Simulation summary

r2SCAN, of the electrons alone, at long wavelengths gives orthorhombic OsSSi [Pmn2₁] a refractive index of 3.925 and a birefringence of 0.384.
DFT (r2SCAN) gives rhombohedral Na₂Ca₃I₈ (sodium calcium iodide) [R-3m] an electronic permittivity by r2SCAN of 3.19.
r2SCAN+rVV10 gives orthorhombic Ba₂HIO [Cmme] a formation energy of -2.06 eV/atom.
DFT (LDA) gives monoclinic FO₆P₂Y [C2] an electronic permittivity of 2.68, a lowest optical vibration at Γ of -28 cm⁻¹ and a highest vibration at Γ, with the longitudinal shift of 1326 cm⁻¹.
DFT (r2SCAN) predicts that trigonal Sb₅Te₄ [P-3m1] has a net magnetic moment of 0.00 μB/atom.
DFT (r2SCAN) predicts that NaAlSi2S6 [Cc] has a volume of 24.3 Å³/atom.
a learned potential, harmonic, on a structure that the potential relaxed and DFT didn't gives monoclinic BBr₆Cs₂I [C2/c] a lowest optical phonon at Γ (negative if imaginary) by a learned potential of 12 cm⁻¹, a highest phonon at Γ without the LO shift by a learned potential of 630 cm⁻¹, a lowest phonon among the waves that double the cell (negative if imaginary) by a learned potential of 7 cm⁻¹, a most imaginary phonon (negative, or 0 if there is none) by a learned potential of 0 cm⁻¹, a top of the phonon spectrum by a learned potential of 637 cm⁻¹ and a mean phonon frequency by a learned potential of 138 cm⁻¹.
r2SCAN+rVV10 gives cubic ZnNiTe (zinc nickel telluride) [F-43m] a volume of 17.4 Å³/atom.
r2SCAN+D4 predicts that trigonal F₆Hg₃Se₂Ti [P-3m1] has a formation energy of -2.09 eV/atom.
DFT (r2SCAN) predicts that TiSiO4 [I-4] has a density of 1.95 g/cm³, an energy above competing phases of 85 meV/atom and a cohesive energy of 6.54 eV/atom.
DFT (r2SCAN) gives tetragonal HfSiTe [P4/nmm] a plasma energy in r2SCAN of 3.70 eV, a resistivity at 300 K of a square wire 8 nm wide in r2SCAN of 30.1 μΩ cm, a phonon-limited resistivity at 77 K by Ziman's formula in r2SCAN of 1.82 μΩ cm, a rise of the phonon-limited resistivity with temperature at 300 K in r2SCAN of 0.40 % per K, a Drude lifetime of the electrons at 300 K in r2SCAN of 22.4 fs and a ratio of the highest to the lowest resistivity by direction in r2SCAN of 18.36.
r2SCAN+D4 predicts that trigonal Br₂CdF₄Hg₂ [P-3m1] has a volume of 21.4 Å³/atom.
r2SCAN+rVV10 predicts that monoclinic GeN₂SnSr₃ [P2₁/m] has a formation energy of -0.83 eV/atom.
r2SCAN+rVV10 gives tetragonal Na₂BaMgP (sodium barium magnesium phosphide) [P4/nmm] a volume of 32.6 Å³/atom.
anisotropic Eliashberg theory in PBEsol predicts that orthorhombic La-Au compound LaAu [Cmcm] has a superconducting temperature by anisotropic Eliashberg theory of 0.0 K.
DFT (r2SCAN) gives triclinic N₂Na₂O₅ [P1] a theoretical band gap of 3.04 eV.
r2SCAN+rVV10 predicts that triclinic B₅K₃O₁₀Sr [P-1] has a density of 2.76 g/cm³, an energy above competing phases of 11 meV/atom and a cohesive energy of 6.07 eV/atom.
r2SCAN+rVV10 predicts that triclinic KP₈ (potassium phosphide) [P-1] has a density of 1.99 g/cm³, an energy above competing phases of 43 meV/atom and a cohesive energy of 3.42 eV/atom.
r2SCAN+rVV10 predicts that AgBiCdSe3 [P3m1] has a lowest optical vibration at Γ of 26 cm⁻¹ and a top vibration frequency of 177 cm⁻¹.
DFT (r2SCAN) gives orthorhombic FSSc [Pmmn] an electronic permittivity of 4.60.
r2SCAN+rVV10 predicts that K2ZrS2F2 [C2/m] has a formation energy of -2.64 eV/atom.
phonons alone in PBEsol, at 300 K predicts that tetragonal GeSbTi [P4/nmm] has a mean free path of electrons at 300 K of 8.6 nm.
r2SCAN+D4 predicts that HfGeTe [P4/nmm] has a width of the hyperbolic range of photon energy of 0.41 eV, a chroma C* of 3, a lightness L* of 73, a redness a* of 0.00, a yellowness b* of -3 and a least plasma energy over polarisations of 1.22 eV.
Experimentally, NaAlO2 (Pna21) has a formation enthalpy of -1133 kJ/mol (298 K). DFT (r2SCAN) gives tetragonal NaAlO₂ (sodium aluminum oxide) [I-42d] a formation energy of -2.79 eV/atom.
DFT-PBE predicts that monoclinic LaN₃ (lanthanum nitride) [C2/m] has a net magnetic moment of 0.00 μB/atom.
r2SCAN+rVV10 gives BaIn2Se [P4/mmm] a volume of 31.8 Å³/atom.
DFT (r2SCAN) predicts that tetragonal F₄O₃Ta₂ [P4/mbm] has a density of 6.93 g/cm³ and a cohesive energy of 6.37 eV/atom.
Measurements on SnO (P4/nmm) find a volume of 18.13 Å³/atom (296 K, diffraction). r2SCAN+rVV10 predicts that SnO [Cmce] has a volume of 17.7 Å³/atom.
DFT (r2SCAN) gives cubic Th₇P₈ (thorium phosphide) [Fm-3m] a volume of 27.0 Å³/atom.
hybrid DFT (HSE06) gives tetragonal Pb₂ZrTiO₆ (lead zirconium titanium oxide) [I4mm] a volume of 13.6 Å³/atom.
r2SCAN, for the best-conducting or the mean polarisation gives tetragonal Y-Pt-Ga compound YPt₂Ga₂ [I4/mmm] an energy of the lowest plasmon for the best-conducting or the mean polarisation of 14.19 eV.
r2SCAN with independent particles and HSE06's gap predicts that rhombohedral Ti-Ir-Zn-Sn compound Ti₂Ir₂ZnSn₂ [R3m] has a limiting solar efficiency of a film 30 nm thick of 16.8 %.